In2AsP (P-4m2) (+2.4% biaxial strain in the (001) plane) was studied in LDA, where its calculated bandgap equals 0.00 eV.

Within PBEsol, samarium monosulfide (Fm-3m, #225) (+2% strain along [110], no Poisson relaxation) is found to have a N(E) within ~0.2 eV of EF of 4.062 states/eV per atom, a ⟨vF⟩ of 0.508 10⁵ m/s, a spin polarisation in the vicinity of the Fermi level of 95.82 %, a largest atomic spin magnetic moment of 5.477 μ_B, a strain energy of 3.222 meV per atom and a uniaxial tensile stress (negative in compression) of 2.360 GPa.

Within SCAN, Tl2TaNbS5O (Pmmm, #47) is found to have a calculated bandgap of 0.00 eV.

Within MACE-MPA-0 (machine-learned potential), ordered Ge0.5Sn0.5O2 (P63mc, #186) is found to have an enthalpy of formation of -1.51 eV per atom.

Within r²SCAN, c-sodium thioantimonate (1 GPa) is found to have a volume of 22.1 Å^3/atom. When Na3SbS4 (P-421c) at ambient pressure is measured, the volume is 23.39 Å³/atom (diffraction).

WAs (I41md) was studied in PBEsol, where its bulk modulus B0 equals 222 GPa.

Within PBEsol, Pt3Zn3Sn2 (P-6m2) (+3% biaxial strain in the (0001) plane) (remark: doubtful) is found to have a N(E) within ~0.2 eV of EF of 0.408 states/eV per atom.

Within PBEsol, BiCuSeO (P4/nmm, #129) (-3% biaxial strain in (110), no Poisson relaxation) is found to have a calculated direct band gap of 0.654 eV.